Within optB86b-vdW, Os2Si3 (Pbcn) is found to have an energy of formation of -0.41 eV per atom. As measured, it has a formation enthalpy of -49.5 kcal/mol (298 K). Within BLYP, fluorite-type lanthanum dihydride (Fm-3m) is found to have an energy of formation of -0.64 eV per atom. Experimentally, it has a formation enthalpy of -48.3 kcal/mol (298 K). PtS (P42/mmc) was studied in BLYP, where its energy of formation equals -0.47 eV per atom. Experimentally, it has a formation enthalpy of -81.6 kJ/mol (cooperite). Within PBE+D3, AsCeRh (Pnma) is found to have an energy of formation of -1.13 eV per atom. indium monophosphide was studied in r2SCAN, where its energy of formation equals -0.37 eV per atom. As measured, it has a formation enthalpy of -88.7 kJ/mol (298 K). A15 AlMo3 was studied in MACE-MPA-0 (a learned potential that was trained on PBE), at its own relaxed structure and not DFT's, where its energy of formation equals -0.24 eV per atom. indium mononitride was studied in RPBE, where its energy of formation equals 0.24 eV per atom. Measurements on it find a formation enthalpy of -4.2 kcal/mol (298 K). iron trigallide (P4_2/mnm) was studied in r2SCAN, where its energy of formation equals -0.10 eV per atom. In the lab, it shows a formation enthalpy of -99.2 kJ/mol, or -0.257 eV/atom (powder, 298 K, direct synthesis calorimetry).